- AlB3N4 [#25], pressurized to 1.5 GPa: HSE calculated min. direct gap 4.143 eV
- Al2CO [P-6m2]: LDA calculated min. direct gap 1.711 eV
- double perovskite Sr2GaTaO6 [#225], +3% biaxial strain parallel to (110), zero out-of-plane strain: RPBE calculated min. direct gap 3.828 eV
- cristobalite-type BAsO4, biaxial ε_∥ = +3%, (001) plane: GW (G₀W₀@PBE) calculated min. direct gap 7.527 eV
- SiO2 [#180], +3% shear, axes [11-20] and [1-100]: r2SCAN+D4 calculated min. direct gap 6.308 eV; vs measured: unstrained SiO2 (P42/mnm): optical gap = 8.75 eV (single crystal, 290 K, optical absorption threshold)
- HfZrAs2I2, 2D sheet: r²SCAN calculated min. direct gap 1.085 eV
- MgBi2TiS6 [#146]: HSE calculated min. direct gap 1.633 eV
- LiH [Fm-3m], -2.4% biaxial strain in the (111) plane: GW (G₀W₀@PBE) calculated min. direct gap 4.779 eV
- wurtzite GaN [#186], biaxial ε_∥ = +1.6%, (11-20) plane: RPBE calculated min. direct gap 1.733 eV; vs measured: unstrained GaN (wurtzite, P63mc): band gap = 3.51 eV (2 K)
- B3 AlSb: GGA-PBE calculated min. direct gap 1.278 eV; vs measured: smallest direct gap = 2.3 eV (300 K)
- RbAuC2N2 [#148], +1.6% biaxial strain parallel to (0001), zero out-of-plane strain: HSE06@PBE calculated min. direct gap 4.363 eV
- ordered Mg0.2Zn0.8S [#160], biaxial ε_∥ = +3%, (0001) plane: PBE0 calculated min. direct gap 3.711 eV
- WO2 [#194]: GLLB-SC calculated min. direct gap 1.983 eV
- Cu2InAlSe4 [I-4], +3% uniaxial strain along [100], other dimensions held: GGA-PBEsol calculated min. direct gap 0.157 eV
- HfWO5 [Pm]: GGA-PBE calculated min. direct gap 0.648 eV
- GaAlAs2 [P-4m2], -4.5% biaxial strain in the (001) plane, other dimensions held: PBE+SOC calculated min. direct gap 1.224 eV